Computed values

## orthorhombic Ta2NbN3 (space group Imm2, No. 44), +1.2% biaxial strain in the (001) plane
r2SCAN results
lattice constant a: 5.898 Å
lattice constant b: 9.141 Å
lattice constant c: 5.173 Å
density: 11.83 g/cm³
mean distance to the nearest neighbour: 2.084 Å
shortest distance from Ta to its first shell of neighbours: 2.029 Å

## triclinic SbAsV2O8 (space group P1, No. 1), on the lattice of SbAsTa2O8
HSEsol results
calculated smallest direct gap: 2.117 eV

## cubic Na3CuI4 (space group P-43m, No. 215)
PBE results
remark: without LO-TO splitting
top optical phonon: 154 cm⁻¹

## Ti2CoAl3 (space group Pmm2)
PBEsol results
density of states within about 0.4 eV of the Fermi level: 0.798 states/eV per atom
spin polarisation near the Fermi level: -0.11 %
largest spin moment on one atom: 0.346 μB

## monoclinic Sn2Ge2SeTe3 (space group Pm, No. 6), -0.75% uniaxial strain along [100]
rev-vdW-DF2 results
volume: 28.9 Å³ per atom

## tetragonal lead metastannate (PbSnO3) (space group P4mm, No. 99)
HSE06 results
calculated smallest direct gap: 3.818 eV
experiment: PbSnO3 (Fd-3m): band gap 2.8 eV (powder, UV-vis diffuse reflectance)

## trigonal MoReS3Te (space group P3m1, No. 156)
PBE+D3(BJ) results
lattice constant a: 3.176 Å
lattice constant c: 12.69 Å
density: 7.582 g/cm³
mean distance to the nearest neighbour: 2.454 Å
shortest distance from Re to its first shell of neighbours: 2.353 Å
longest distance from Re to its first shell of neighbours: 2.353 Å

## trigonal lutetium scandium oxide (LuScO3) (space group P3m1, No. 156)
HSEsol results
calculated smallest direct gap: 5.591 eV

## orthorhombic Sr2ZrHfO6 (space group Pmm2, No. 25)
PBE results
calculated smallest direct gap: 3.837 eV

## cubic Co2VSi (space group Fm-3m, No. 225)
PBE results
density: 7.163 g/cm³
mean distance to the nearest neighbour: 2.456 Å
lattice constant a: 5.673 Å
mean distance from the V site to its 8 nearest neighbours: 2.456 Å
experiment: a = 5.659 Å

## trigonal Sc2GaAl3N6 (space group P3m1, No. 156)
HSE03 results
calculated band gap: 1.99 eV

## cubic NaSrHg2 (space group Fm-3m, No. 225)
PBEsol results
density of states within about 0.2 eV of the Fermi level: 0.846 states/eV per atom
mean Fermi velocity: 5.560 10⁵ m/s

## Tl2MgZnH6 (space group Fm-3m), +2.4% biaxial strain in the (110) plane
WC results
mean electron mass: 0.26 electron masses

## AgAu4Sb (space group P-6m2)
PET-OMat-S (machine-learned potential) results
volume: 19.4 Å³ per atom

## cubic Eu3Pd6Ge2 (space group Im-3m, No. 229)
PBE+U results
net moment: 1.96 μB per atom

## orthorhombic zirconium disulphide (ZrS2) (space group Pca2_1, No. 29), +1.5% uniaxial strain along [100], other dimensions held
PBEsol results
remark: doubtful
mean electronic relative permittivity: 13.35
long-wavelength refractive index (mean over directions): 3.654
experiment: unstrained ZrS2 (P-3m1): electronic permittivity 9.23 (in the basal plane, infrared reflectivity), refractive index 3.14 (at 589 nm, middle principal value)

## tetragonal InAlO3 (space group I4/mcm, No. 140)
PBEsol results
remark: doubtful
hole mass (harmonic mean over directions): 2.318 m_e

## rhombohedral In2GaAl2N5 (space group R3m, No. 160)
PET-MAD-S 1.6 (machine-learned potential) results
remark: without LO-TO splitting
top optical phonon: 800 cm⁻¹

## monoclinic HfTi2NbN4 (space group P2/m, No. 10), at 12 GPa
PW91 results
volume: 10.1 Å³ per atom

## TaNbTiN3 (space group P-6)
PBEsol results
volume: 10.9 Å³ per atom

## cubic TmFe2In (space group Fm-3m, No. 225)
PBE+U results
net moment: 1.43 μB per atom

## hexagonal V2CP (space group P6_3/mmc, No. 194), on the lattice of Nb2CP
LAK results
calculated band gap: 0.00 eV

## orthorhombic W2GeSi3 (space group Amm2, No. 38), +2% uniaxial strain along [100]
PBE results
volume: 14.3 Å³ per atom

## monoclinic SnSi5C6 (space group C2, No. 5)
HSE06@PBE results
calculated band gap: 2.29 eV

## tetragonal AgCu (space group P4/mmm, No. 123), +1.5% uniaxial strain along [001]
r2SCAN results
remark: doubtful: the k-mesh, or the interpolation on it, may be too coarse
lattice constant a: 2.758 Å
lattice constant c: 3.810 Å

## cubic Ti6Ni7Ga16 (space group Fm-3m, No. 225), at 4.5 GPa
PBE results
density of states within about 0.4 eV of the Fermi level: 0.423 states/eV per atom

## tetragonal RhCuAl2 (space group P4/mmm, No. 123), on the lattice of NiCuAl2
PBE results
density of states within about 0.2 eV of the Fermi level: 0.281 states/eV per atom
mean Fermi velocity: 7.345 10⁵ m/s

## hexagonal In2GaAlO6 (space group P-6m2, No. 187), +1.5% biaxial strain in the (11-20) plane
PBE results
mean electron mass: 0.21 electron masses

## WC-type MoN (space group P-6m2)
SevenNet-l3i5 (machine-learned potential) results
remark: without LO-TO splitting
top optical phonon: 367 cm⁻¹

## orthorhombic BaBiO2Cl (space group Cmcm, No. 63), -1% biaxial strain in the (001) plane
HSEsol results
calculated smallest direct gap: 4.427 eV
experiment: unstrained BaBiO2Cl (Cmcm): band gap 3.71 eV (powder, UV-vis diffuse reflectance)

## L12-ordered NiPt3, -3.6% biaxial strain in the (110) plane
PBE results
calculated band gap: 0.00 eV

## monoclinic TaNbC2 (space group Pm, No. 6)
PBEsol results
density of states within about 0.4 eV of the Fermi level: 0.431 states/eV per atom